[r²SCAN+D3(BJ)] Sn3TiSSe7 (P3m1): lowest optical phonon frequency at Γ (imaginary shown as negative) = 15.40 cm^-1
[r²SCAN] Mg2GeO4 (Fd-3m) (remark: without LO-TO splitting): highest Γ-point phonon frequency = 771 cm^-1 [experiment: highest zone-centre phonon = 777 cm⁻¹ (powder, Raman)]
[GW (G₀W₀@PBE)] zinc-blende BP (F-43m), -3.6% biaxial strain in the (111) plane, other dimensions held: calculated bandgap = 1.63 eV [experiment: unstrained BP (zinc blende, F-43m): band gap = 2.0 eV]
[PET-OMAD-S (machine-learned potential)] MgLaCu2 (P63/mmc): bulk modulus = 64 GPa
[DFT-LDA] AlAu3 (P-6m2): volume per atom = 16.4 Å³ per atom
[MACE-MPA-0+D3(BJ) (machine-learned potential)] VGdO4 (P4/nbm), -1% uniaxial strain along [110] (remark: without LO-TO splitting): highest Γ-point phonon frequency = 785 cm^-1 [experiment: unstrained VGdO4 (I41/a): highest zone-centre phonon = 830 cm⁻¹ (Raman)]
[LAK] Sn4AgCo (P4/mmm): E_f = 0.27 eV/atom
[r²SCAN] ZnMg2O3 (I4/mmm), -2.4% uniaxial strain along [110]: E_strained − E_unstrained = 4.387 meV atom⁻¹, uniaxial stress (tension positive) = -6.316 GPa
[r²SCAN] PdFr2H6 (Fm-3m), at 3 GPa: a-axis lattice constant = 8.694 angstrom, ρ_calc = 5.645 g/cm³, mean nearest-neighbour distance = 1.957 angstrom, distance from hydrogen to the closest atom in its first coordination shell = 1.623 angstrom, longest H–X distance (X = first-shell neighbor) = 1.623 angstrom, volume change = -14.90 %
[MACE-MPA-0 (machine-learned potential)] CoYBN (P4/nmm): VRH shear modulus G = 102.0 GPa, Young's modulus (Voigt–Reuss–Hill average) = 260.0 GPa, single-crystal elastic constant C11 = 315.1 GPa, single-crystal elastic constant C12 = 136.0 GPa, single-crystal elastic constant C13 = 132.4 GPa, single-crystal elastic constant C33 = 295.9 GPa
[PET-MAD-S 1.6+D3(BJ) (machine-learned potential)] Cu2CdSiSSe3 (Cm), -0.8% uniaxial strain along [100]: lowest optical phonon frequency at Γ (imaginary shown as negative) = 41.52 cm^-1
[r²SCAN] Al3ZnLa2 (R-3m), on the lattice of Sc2ZnAl3: mean nearest-neighbour distance = 2.787 angstrom, ⟨d⟩ from the La site to its 16 NNs = 3.143 angstrom
[GFN1-xTB (tight binding)] Al3PAs2 (P3m1): bulk modulus = 68 GPa
[WC] GaInCuAuTe2Se2 (P1) (remark: doubtful: it includes the strain energy of another functional's geometry): E_f = -0.28 eV/atom
[PET-OMat-S (machine-learned potential)] Ti2NbMo3N6 (R3): VRH shear modulus G = 181.5 GPa, Young's modulus (Voigt–Reuss–Hill average) = 454.5 GPa, single-crystal elastic constant C11 = 473.2 GPa, single-crystal elastic constant C12 = 175.5 GPa, single-crystal elastic constant C13 = 207.2 GPa, single-crystal elastic constant C33 = 668.0 GPa
[HSE] AuGeBi (P3m1): bulk modulus = 43 GPa
[r²SCAN] Pd2Rb3CsH8 (P-4): highest Gamma-point phonon wavenumber of the calculated cell = 1873 cm^-1, alloy formation enthalpy from the P42/mnm parent compounds Cs2PdH4 and Rb2PdH4 = 3.034 meV atom⁻¹
[r²SCAN-L] Mg2YSi2 (P4/mmm): volume per atom = 19.8 Å³ per atom
[r²SCAN] PdTeSe (P3m1): density of states within about 0.2 eV of the Fermi energy = 0.410 states/eV per atom, Fermi-surface average of v_F = 6.069 10⁵ m/s, ħω_p (directional average) = 4.715 eV, in-plane Drude plasma frequency = 4.872 eV, bare c-axis plasma frequency ω_p,c = 4.383 eV, product of resistivity and electron mean free path, averaged over directions = 15.91 10⁻¹⁶ Ω m²
[GGA-PBEsol] In3B2P2Sb3 (R3m): E_f = 0.39 eV/atom
[HISS] VTa2C3 (P4/mmm): density of states within about 0.4 eV of the Fermi energy = 0.300 states/eV per atom
[GGA-PBEsol] Sr2FeWO6 (Fm-3m): lowest optical phonon frequency at Γ (imaginary shown as negative) = -120.0 cm^-1
[GGA-PBEsol] Rh3Ti2Y (P4/mmm) (remark: without LO-TO splitting): highest Γ-point phonon frequency = 277 cm^-1
[r²SCAN] CaSnTi2O6 (Amm2) (remark: without LO-TO splitting): highest Γ-point phonon frequency = 835 cm^-1
[DFT-LDA] InB4P4Sb (Imm2): calculated bandgap = 0.00 eV
[rVV10] Zn7SeTe6 (R3m) (remark: doubtful: it includes the strain energy of another functional's geometry): E_f = -0.45 eV/atom
[HSE] HgAg2I4 (I-42m): calculated bandgap = 2.34 eV [experiment: HgAg2I4 (I-4): band gap = 2.45 eV (nanostructure, diffuse reflectance)]
[HSE12] Al4NPAs2 (Pm), on the lattice of Ga4NPAs2: calculated bandgap = 0.67 eV
[r²SCAN+D3(BJ)] GaIn3Se2S2 (R3m), at 1.5 GPa: calculated bandgap = 1.11 eV
[r²SCAN+D3(BJ)] Al2AgCuC2O2Cl8 (P1): volume per atom = 23.6 Å³ per atom
[TPSS] CdMgSe2 (I-42d) (remark: doubtful: it includes the strain energy of another functional's geometry): E_f = -0.97 eV/atom
[GGA-PBEsol] CuAuLa2Ge2 (P-6m2): bulk modulus = 88 GPa